1. ordered In0.375Ga0.25Al0.375P [Pm]: TASK calculated widest band gap in the vicinity of the Fermi level 2.074 eV, calculated HOMO-LUMO energy gap ΔE_HL 2.074 eV
2. CsPb2F5 [I4/mmm], neutral O interstitial, 32-atom cell: DFT (r2SCAN) calculated widest band gap in the vicinity of the Fermi level 2.379 eV, calculated HOMO-LUMO energy gap ΔE_HL 2.379 eV
3. Rb3PoH [R-3m], neutral H vacancy, 35-atom cell: DSH calculated widest band gap in the vicinity of the Fermi level 1.763 eV, calculated HOMO-LUMO energy gap ΔE_HL 1.513 eV, net magnetic moment of the simulation cell (spin only) 1 μB, largest atomic spin magnetic moment 0.019 μB
4. ordered In2.5Ga0.5F4 [I-4], neutral missing In atom (8-fold site), cell size N_atoms = 28: DFT (LDA) calculated widest band gap in the vicinity of the Fermi level 1.077 eV, calculated HOMO-LUMO energy gap ΔE_HL 0.000 eV
5. Al6Ge5 [R-3c]: hybrid DFT (HSE06) calculated widest band gap in the vicinity of the Fermi level 0.835 eV, calculated HOMO-LUMO energy gap ΔE_HL 0.835 eV
6. ordered AlP0.25As0.25Sb0.5 [Amm2]: mBJ calculated widest band gap in the vicinity of the Fermi level 1.339 eV, calculated HOMO-LUMO energy gap ΔE_HL 1.339 eV
7. Ruddlesden–Popper Sr4Ti3O10, In replacing Sr (9-fold site), x_In = 25%: r2SCAN+rVV10 calculated widest band gap in the vicinity of the Fermi level 1.150 eV, calculated HOMO-LUMO energy gap ΔE_HL 0.000 eV [expt.: Sr4Ti3O10 (I4/mmm): band gap = 3.39 eV (film, 49.3 nm, in the basal plane, ellipsometry and reflectivity)]
8. SnGeSeTe [P3m1], P substituting for Se (site 2 of 3), 1 in 9: hybrid DFT (HSE06) calculated widest band gap in the vicinity of the Fermi level 0.536 eV, calculated HOMO-LUMO energy gap ΔE_HL 0.000 eV
9. Na6P2SbSe7 [R3m], far configuration: HSE12s calculated widest band gap in the vicinity of the Fermi level 0.707 eV, calculated HOMO-LUMO energy gap ΔE_HL 0.098 eV, net magnetic moment of the simulation cell (spin only) 2 μB, largest atomic spin magnetic moment 0.442 μB
10. ordered Mg0.75Hg0.25Te [P-43m], Br replacing Te, 1/16 substitution: hybrid DFT (HSE06) calculated widest band gap in the vicinity of the Fermi level 1.750 eV, calculated HOMO-LUMO energy gap ΔE_HL 0.000 eV
11. Ba3In2O6 [I4/mmm], Y substituting for Ba (22-fold site), 1 in 9: hybrid DFT (HSE06) calculated widest band gap in the vicinity of the Fermi level 1.744 eV, calculated HOMO-LUMO energy gap ΔE_HL 0.000 eV [expt.: undoped Ba3In2O6 (tetragonal, I4/mmm): band gap = 2.8 eV (powder)]
12. Cd3Zn4S7 [Cm], neutral missing S atom (site 4 of 7), cell size N_atoms = 28: hybrid DFT (HSE06) calculated widest band gap in the vicinity of the Fermi level 2.554 eV, calculated HOMO-LUMO energy gap ΔE_HL 2.554 eV